formula, space group, system, theory, remark, result, measured
IrTaHf2, "P4/mmm, tetragonal", -, r²SCAN, -, lattice constant a 3.267 Å; lattice constant c 6.952 Å, -
UPTe, "I4/mmm, tetragonal", "substitutional arsenic on the phosphorus site, substituted fraction x = 1/10", PBEsol, -, lattice constant a 4.025 Å; lattice constant c 16.52 Å; mean distance from the doped site to its 8 nearest neighbours 2.824 Å; change in volume per atom 0.642 %, -
orthorhombic CaTiO3, Pnma, "Mg substituting for Ca, 1 in 8", r²SCAN, -, lattice constant a 5.444 Å; lattice constant b 7.603 Å; lattice constant c 5.335 Å; mean distance from the doped site to its 8 nearest neighbours 2.475 Å; change in volume per atom -0.897 %, -
InAg2, "P-62m, hexagonal", -, r²SCAN, -, lattice constant a 8.086 Å; lattice constant c 3.027 Å, -
Ir4BaSi4, "I4/m, tetragonal", -, r²SCAN, -, lattice constant a 8.815 Å; lattice constant c 4.081 Å; density 10.67 g/cm³; mean distance to the nearest neighbour 2.465 Å; shortest distance between two atoms 2.335 Å, -
In8Ag4La, "C2/m, monoclinic", "substitutional platinum on the silver site (site 2 of 2), dopant: Pt, 12.5%", PBEsol, -, lattice constant a 11.40 Å; lattice constant b 9.835 Å; lattice constant c 5.830 Å; mean distance from the doped site to its 10 nearest neighbours 2.906 Å; change in volume per atom -1.371 %, -
Rh3YB2, "P6/mmm, hexagonal", "substitutional nitrogen on the boron site, substituted fraction x = 1/12", r²SCAN, -, lattice constant a 5.363 Å; lattice constant c 3.145 Å; mean distance from the doped site to its 6 nearest neighbours 2.205 Å; change in volume per atom -0.202 %, -
Ti3TaMo8, Immm, -, r²SCAN, -, lattice constant a 4.445 Å; lattice constant b 8.904 Å; lattice constant c 9.612 Å; density 9.534 g/cm³; mean distance to the nearest neighbour 2.701 Å; shortest distance between two atoms 2.664 Å, -
W4LaNa5O16, "I4_1/a, tetragonal", -, HSE06, -, lattice constant a 11.69 Å; lattice constant c 11.53 Å, "a = 11.633, c = 11.543 Å (300 K, powder XRD)"
TiHfSi, "P31m, trigonal", "substitutional vanadium on the titanium site, substituted fraction x = 1/9", r²SCAN, -, lattice constant a 6.941 Å; lattice constant c 3.658 Å; mean distance from the doped site to its 4 nearest neighbours 2.553 Å; change in volume per atom -0.835 %, -
V3Ir5, Amm2, "Pd substituting for Ir (site 2 of 3), 1 in 20", r²SCAN, -, lattice constant a 4.331 Å; lattice constant b 5.429 Å; lattice constant c 9.347 Å; mean distance from the doped site to its 12 nearest neighbours 2.716 Å; change in volume per atom 0.107 %, -
YBiCl6, C2, "Se substituting for Cl (site 2 of 3), 1 in 24", r2SCAN+D3(BJ), -, lattice constant a 6.927 Å; lattice constant b 12.00 Å; lattice constant c 6.380 Å; mean distance from the doped site to its 2 nearest neighbours 2.856 Å; change in volume per atom 0.063 %, -
ZrTiS4, C2/m, "As substituting for S (next to 2 Ti and 1 Zr), 1 in 24", r2SCAN+D3(BJ), -, lattice constant a 12.98 Å; lattice constant b 3.555 Å; lattice constant c 6.152 Å; mean distance from the doped site to its 3 nearest neighbours 2.603 Å; change in volume per atom -0.855 %, -
Sc2Y, "P-3m1, trigonal", "substitutional zirconium on the yttrium site, substituted fraction x = 1/9", r²SCAN, -, lattice constant a 3.386 Å; lattice constant c 8.207 Å; mean distance from the doped site to its 12 nearest neighbours 3.335 Å; change in volume per atom -1.412 %, -
NbTa2CN2, "P3m1, trigonal", "substitutional zirconium on the niobium site, substituted fraction x = 1/4", r²SCAN, -, lattice constant a 2.990 Å; lattice constant c 8.633 Å; mean distance from the doped site to its 6 nearest neighbours 2.302 Å; change in volume per atom 1.136 %, -
Sn3Bi2As6, "Cm, monoclinic", "substitutional indium on the tin site (site 1 of 3), substituted fraction x = 1/9", PBEsol, -, lattice constant a 7.101 Å; lattice constant b 4.090 Å; lattice constant c 18.72 Å; mean distance from the doped site to its 6 nearest neighbours 2.915 Å; change in volume per atom -0.104 %, -
PbCN2, "Pnma, orthorhombic", -, r2SCAN+rVV10, -, lattice constant a 5.543 Å; lattice constant b 3.826 Å; lattice constant c 11.71 Å; density 6.613 g/cm³; mean distance to the nearest neighbour 1.510 Å; mean spacing of the layers 5.854 Å, "a = 5.551, b = 3.861, c = 11.71 Å (powder XRD, on the paper's own axes), density 6.6 g/cm³ (293 K)"
Al3Pd5, "Pbam, orthorhombic", "substitutional tin on the aluminum site (8-fold site), substituted fraction x = 1/12", r²SCAN, -, lattice constant a 5.410 Å; lattice constant b 10.59 Å; lattice constant c 4.065 Å; mean distance from the doped site to its 8 nearest neighbours 2.651 Å; change in volume per atom 1.893 %, -
Ni2SiO4 spinel, -, "substitutional rhenium on the silicon site, substituted fraction x = 1/8", r²SCAN, doubtful, lattice constant a 8.092 Å; change in volume per atom 1.889 %, -
AlCoFe7Nb3, "P3m1, trigonal", -, r²SCAN, not the ground state, lattice constant a 4.850 Å; lattice constant c 7.861 Å, -
α-MoFeO4, -, "substitutional aluminum on the iron site (site 1 of 2), substituted fraction x = 1/4", r²SCAN, -, lattice constant a 9.584 Å; lattice constant b 8.755 Å; lattice constant c 7.560 Å; mean distance from the doped site to its 6 nearest neighbours 1.926 Å; change in volume per atom -2.172 %, -
Ag2MgSiS4, "I-42m, tetragonal", -, r²SCAN, -, lattice constant a 5.468 Å; lattice constant c 11.60 Å, -
Zn2SnCdTe4, "I-4, tetragonal", "substitutional gallium on the cadmium site, substituted fraction x = 1/4", r²SCAN, -, lattice constant a 6.617 Å; lattice constant c 12.39 Å; mean distance from the doped site to its 4 nearest neighbours 2.817 Å; change in volume per atom -0.352 %, -
Nb4AuSiC2, P-6m2, -, r²SCAN, -, lattice constant a 3.220 Å; lattice constant c 12.92 Å; density 8.884 g/cm³; mean distance to the nearest neighbour 2.337 Å; shortest distance between two atoms 2.176 Å, -